formula, space group, case, theory, remark, result, expt.
GeBi2Sb2Te7, P-3m1, -, DFT-LDA, -, volume 31.0 Å³ per atom, -
PbCu3S2Se2, Fmm2, -, SevenNet-l3i5 (machine-learned potential), -, volume 21.9 Å³ per atom, -
HfTi3Si2C6, P3m1, +0.8% uniaxial strain along [11-20], DFT (PBEsol), -, volume 12.5 Å³ per atom, -
Cu2B2S3Se, Pc, +3% uniaxial strain along [100], mBJ, -, median energy of the optical transitions 6.294 eV, -
Y2Cu2O5, P42/m, -, PET-OMat-S (machine-learned potential), without LO-TO splitting, highest zone-center phonon 585 cm⁻¹, -
AgCuF6, P312, -, PBEsol+DMFT, -, computed band gap 0.00 eV, -
YRhP, I41md, -, PET-OMat-S (machine-learned potential), without LO-TO splitting, highest zone-center phonon 368 cm⁻¹, -
yttrium orthotantalate, P-4m2, -, DFT (PBEsol), doubtful, electron effective mass 0.65 electron masses, -
Fe4Ir, I4/m, +2.4% biaxial strain in the (100) plane, r2SCAN meta-GGA, -, magnetic moment 2.37 μB per atom, -
PdNiAuIn, Pmmm, -, DFT (PBEsol), doubtful, mean Fermi velocity 4.161 10⁵ m/s, -
tetragonal dichromium boride, -, -, PBEsol+DMFT, -, largest lasting moment of a d shell in the paramagnet 0.197 μB; largest instantaneous moment of a d shell 1.913 μB; mass enhancement of the quasiparticles 1.249, -
In3AlP2Sb2, Amm2, -, PET-MAD-S 1.6 (machine-learned potential), -, longitudinal speed of sound in a polycrystal 4.273 km/s; transverse speed of sound in a polycrystal 2.312 km/s; elastic Debye temperature 251.2 K, -
MgVO3, Cmcm, -2% biaxial strain in the (010) plane, HSE06 hybrid DFT, -, magnetic moment 0.20 μB per atom, -
SbO2IF8, P21/c, at 6 GPa, rVV10, -, computed smallest direct gap 1.907 eV, -
AgIn, P6/mmm, -, PET-OMAD-S (machine-learned potential), -, formation energy 0.00 eV per atom, -
Nb7Ge, Pm-3, -, r2SCAN meta-GGA, -, density 8.463 g/cm³; mean distance to the nearest neighbour 2.657 Å; lattice constant a 5.215 Å; mean distance from the Nb site to its first shell of neighbours 3.015 Å, -
Ta2Ir5RuSi4, I4/mmm, -, DFT (PBEsol), -, density of states within about 0.4 eV of the Fermi level 0.482 states/eV per atom, -
C14H4S12, P-1, -, DFT-LDA, -, computed smallest direct gap 0.877 eV, -
ordered Ga0.5Al0.5Se, P-6m2, -2% biaxial strain in the (0001) plane, HSE06+D3, -, "computed smallest direct gap 2.917 eV; median energy of the optical transitions 6.165 eV; energy relative to the unstrained cell 7.862 meV/atom; mean in-plane stress, positive in tension -2.551 GPa", -
C5H4F2OS2, C2/c, -, rVV10, -, lowest optical phonon at the zone centre (negative if imaginary) 47.57 cm⁻¹, -
Ta3FeCo7Sn, R3m, at 12 GPa, PBEsol+DMFT, -, computed band gap 0.00 eV, -
FeIr2Zn, R-3m, spins tetrahedral, DFT (PBEsol), -, magnetic moment 0.00 μB per atom, -
Mg2CdZnTe4, I-42m, -, PBEsol+D3, -, volume 31.2 Å³ per atom, -
Sr2IrPtGa4, Amm2, -, r2SCAN meta-GGA, -, formation energy -0.73 eV per atom, -
Ca3CoO, Pm-3m, spins parallel, HISS, -, largest spin moment on one atom 1.920 μB, -
Zr3MoCo2Cu2, P4mm, -, DFT (PBEsol), -, bulk modulus 158 GPa, -
Mg3Y3RhCuZn, P-62c, +1.12% shear strain between [1-100] and [11-20], r2SCAN meta-GGA, -, mean distance to the nearest neighbour 2.829 Å; shortest distance from Y to its first shell of neighbours 2.982 Å; longest distance from Y to its first shell of neighbours 3.395 Å, -
Ti2W3Ni, C2, at 8 GPa, HSE06 hybrid DFT, -, volume 14.8 Å³ per atom, -
alpha-stannous selenide, -, -1.5% uniaxial strain along [001], rev-vdW-DF2, doubtful, electron effective mass 0.14 electron masses, -
Fe2AlB2, Cmmm, +5.4% shear strain between [100] and [001], DFT (PBEsol), -, mean distance to the nearest neighbour 1.976 Å; shortest distance from B to its first shell of neighbours 1.742 Å; longest distance from B to its first shell of neighbours 1.742 Å, -
Fe3CoPdMn, P3m1, at 10 GPa, DFT (PBEsol), -, density of states within about 0.2 eV of the Fermi level 1.334 states/eV per atom; spin polarisation near the Fermi level -1.18 %; largest spin moment on one atom 2.406 μB, -
nickel disulphide, P63mc, -2.4% uniaxial strain along [11-20], PBEsol+DMFT, -, computed band gap 0.00 eV, "unstrained NiS2 (cubic pyrite, Pa-3): band gap = 0.5 eV (optical spectroscopy)"